Computed values

r2SCAN meta-GGA gives TiIr2B2 (space group C2/m) (NM calculation) a mass density of 13.10 g/cm3, a cohesive energy (E_coh) of 6.80 eV atom⁻¹ and a total density of states (TDOS) at EF of 0.524 per eV per atom. HSE06 hybrid DFT predicts that ZnGa2GeN4 (space group Pmn21) (temperature: 300) has a HSE06 lattice thermal conductivity κ_lat in the c direction at 300 K from the phonon Boltzmann equation of 97.81 W/(m·K). r2SCAN meta-GGA gives ThOs4As10P2 (space group C2/m) (temperature: 300) a lattice thermal conductivity along the most conductive direction at 300 K (BTE, r2SCAN) of 6.55 W/(m·K), a lattice contribution to the thermal conductivity at 300 K (directional average, single isotope per element, r2SCAN + BTE) of 5.81 W/(m·K), a four-phonon scattering fraction for heat-carrying modes at 300 K from the Boltzmann transport equation with r2SCAN of 5.2 %, a κ-weighted median phonon MFP (r2SCAN, BTE, 300 K) of 31.6 nm, a κ_lat along the a axis at 300 K from the phonon Boltzmann equation in r2SCAN of 5.51 W/(m·K) and a κL along b at 300 K (r2SCAN, phonon BTE) of 6.55 W/(m·K). HSE06 with spin-orbit coupling predicts that chalcopyrite BeSnAs2 has a conduction-band density of states mass md* on the n-type side of 0.76 m_e and a calculated offset of the lowest direct gap above the band gap of 0.19 eV. r2SCAN meta-GGA gives TiTa2W3Ru3Sn (space group P4/nmm) a volume per atom of 15.8 Å3/atom. r2SCAN meta-GGA predicts that ScRh3O6 (space group R3) has an electronic dielectric permittivity εel (r2SCAN meta-GGA) of 10.50. r2SCAN meta-GGA predicts that LiCl (space group P63mc) (remark: without LO-TO splitting) has an ω_max(Γ) of 375 cm^-1. As measured, LiCl (Fm-3m) has a highest zone-centre phonon of 201 cm⁻¹ (film, far-infrared transmission). perturbation theory (r2SCAN) gives AgGaTeS (space group Pna21) (temperature: 900, bands: hse06, carriers: electrons, doping: 19) a clamped-ion permittivity ε∞ used for AMSET transport calculations of 7.6. r2SCAN meta-GGA predicts that AgAuZn2 (space group I-4m2) has a calculated electronic band gap of 0.00 eV. r2SCAN meta-GGA predicts that the (3 1 1) facet of TlTe (space group Fm-3m) has a work function Φ of 5.21 eV. r2SCAN meta-GGA gives CaTaNbO4 (space group Pmc21) a net spin moment of 0.00 μ_B/atom. r2SCAN meta-GGA gives β-TeO2 a calculated electronic band gap of 2.73 eV. Experiment gives it an optical gap of 3.7 eV (optical absorption). r2SCAN, harmonic gives Ni4SiB (space group Pnma) a lowest optical phonon frequency ω_opt(Γ) in r2SCAN (< 0 if imaginary) of 74 cm^-1, a r2SCAN frequency of the highest-lying Γ phonon before the LO-TO correction of 566 cm^-1, a lowest cell-doubling phonon frequency (r2SCAN, negative if imaginary) of 41 cm^-1, a frequency of the most unstable phonon mode from r2SCAN (negative, or 0 if all modes are stable) of 0 cm^-1, a maximum phonon frequency (r2SCAN) of 632 cm^-1 and a ⟨ωph⟩ (r2SCAN) of 267 cm^-1. HSE06 hybrid DFT predicts that ScTiSbO6 (space group P312) has a calculated minimum direct band gap of 4.46 eV and a calculated band gap in the presence of spin-orbit coupling of 4.37 eV. DD-r2SCANH with spin-orbit coupling predicts that Rb2NaSbSe2S2 (space group Fmm2) has an offset of the lowest direct gap above the band gap computed with DD-r²SCANH of 0.00 eV. Boltzmann equation in PET-MAD, on a structure that the potential relaxed and DFT didn't gives NaGaSn3 (space group Pnma) (temperature: 300) a mean lattice thermal conductivity κL at 300 K (BTE, machine learning potential) of 1.49 W/(m·K), a lattice thermal conductivity (LTC) along the highest-LTC direction, MLFF-based BTE, 300 K of 1.81 W/(m·K), a lattice contribution to the thermal conductivity at 300 K, minimized over direction (Boltzmann equation, ML interatomic potential) of 1.16 W/(m·K), a ratio of maximum to minimum directional lattice thermal conductivity at 300 K from the Boltzmann transport equation with a machine learning interatomic potential of 1.57, a κL,avg (300 K, isotopically pure, BTE, MLIP) of 1.50 W/(m·K) and a mean relative phonon linewidth at 300 K (BTE, machine-learning potential) of 3.75 %. HSE06 hybrid DFT gives LiGaO2 (space group Cm) a net spin moment of 0.00 μ_B/atom. r2SCAN meta-GGA predicts that the (2 1 -1) facet of HfSnO4 (space group P21/c) has a surface energy of 1.49 J/m². r2SCAN meta-GGA predicts that MgBe3Al4B4 (space group P-43m) (NM calculation) has a calculated minimum direct band gap of 0.19 eV. r2SCAN meta-GGA predicts that SrMg2InGaN4 (space group P42/m) has a net spin moment of 0.00 μ_B/atom. G0W0 from r2SCAN predicts that eta-Ta2N3 (space group Pnma) has a hot-electron lifetime at 2 eV (G0W0) of 6.4 fs, an inelastic mean free path of electrons at 2 eV from one-shot GW of 2.1 nm, an inelastic mean free path of electrons at 5 eV from one-shot GW of 0.5 nm, a hot-hole lifetime at 2 eV (G0W0) of 8.5 fs and an inelastic mean free path (IMFP) of 2 eV holes from G₀W₀ of 2.4 nm. r2SCAN+rVV10 predicts that Nb2Co2InSb (space group P-4m2) has a volume per atom of 17.2 Å3/atom. r2SCAN+DMFT at 600 K with a fixed double counting gives Co2NiB (space group Pnma) (double counting: fixed, bands: r2scan, kelvin: 600) a relative resistivity variation (assumed scattering rate 1/τ → 0.1/τ) of 29 % and a κel (DMFT, PM phase, T = 600 K) of 18.5 W/(m·K). HSE06 hybrid DFT gives SnTaO3N (space group Amm2) a calculated electronic band gap of 2.62 eV. r2SCAN meta-GGA predicts that the (2 0 1) facet of Nb2CoB2 (space group P4/mbm) has a surface energy of 2.94 J/m². HSE06 hybrid DFT gives Ca2Sn3O8 (space group C2/m) a calculated minimum direct band gap of 4.60 eV and a calculated band gap in the presence of spin-orbit coupling of 4.33 eV. r2SCAN meta-GGA gives Zr3AsSe2 (space group P-6m2) (remark: the magnetic order is undecided) a site magnetic moment (max.) of 0.14 μ_B, a magnetization of 0.07 T, a Fermi-level spin polarization magnitude of 66 % and an E(lowest non-FM order) − E(FM) of 0.0 meV per magnetic atom. phonons at Γ and the response to a field (r2SCAN+rVV10) gives YBiTe3 (space group R-3m) (temperature: 600, bands: hse06, carriers: holes, doping: 19) a static dielectric constant εs (AMSET input) of 34.9 and an effective polar phonon frequency in energy units of 16 meV. r2SCAN+rVV10 with the gap of HSE06, with independent particles predicts that Hg3Mo8Se16 (space group P-3m1) has a n_max at 1550 nm of 3.82. r2SCAN meta-GGA predicts that LaNiO3 (space group R-3c) has a hyperbolic bandwidth of 0.00 eV, a chroma C* of 10, a CIE L* of 57, an a* value of 0.00, a b* of 10 and a lowest principal plasma energy of 3.00 eV. r2SCAN meta-GGA predicts that LiCaSbSiO6 (space group P42/n) has a mass density of 4.98 g/cm3, a decomposition energy (negative if stable) of 161 meV atom⁻¹ and a cohesive energy (E_coh) of 5.18 eV atom⁻¹. r2SCAN meta-GGA gives MgInAlS4 (space group R3m) a bulk modulus B of 29 GPa.